{"formula": "BeO", "sg": "No. 223", "xc": "DD-r²SCANH", "theoretical band gap [eV]": 9.23, "measured": "BeO (P63mc): band gap 10.4 eV"}
{"formula": "KSmS₂", "sg": "No. 166", "xc": "PBE", "remark": "4f levels left out", "theoretical band gap [eV]": 2.27}
{"formula": "W2O3Cl4", "sg": "C2/m", "xc": "HSE06", "theoretical band gap [eV]": 0.00}
{"formula": "CsAlI₄", "sg": "No. 14", "xc": "HSE06", "theoretical band gap [eV]": 4.80}
{"formula": "BaAg4Cd", "sg": "P-6m2", "xc": "r2SCAN", "theoretical band gap [eV]": 0.00}
{"formula": "HfIBr", "sg": "No. 62", "xc": "HSE06", "theoretical band gap [eV]": 1.13}
{"formula": "titanite-type CaSi₂O₅", "sg": "No. 15", "xc": "HSE06", "theoretical band gap [eV]": 6.96}
{"formula": "NaF", "sg": "No. 194", "xc": "HSE06", "theoretical band gap [eV]": 8.53, "measured": "NaF (phase not stated): band gap 11.5 eV (single crystal, direct)"}
{"formula": "Sr₃Yb₂F₁₀", "sg": "No. 139", "xc": "r2SCAN", "theoretical band gap [eV]": 0.00}
{"formula": "1H-CaAlSi", "xc": "r²SCAN+rVV10", "theoretical band gap [eV]": 0.00, "measured": "band gap 0 eV (a metal, no gap)"}
{"formula": "Li₂BaPbF₆", "sg": "No. 107", "xc": "PBEsol", "theoretical band gap [eV]": 5.14}
{"formula": "La₃Th₄Pt₃", "sg": "No. 186", "xc": "r2SCAN", "theoretical band gap [eV]": 0.00}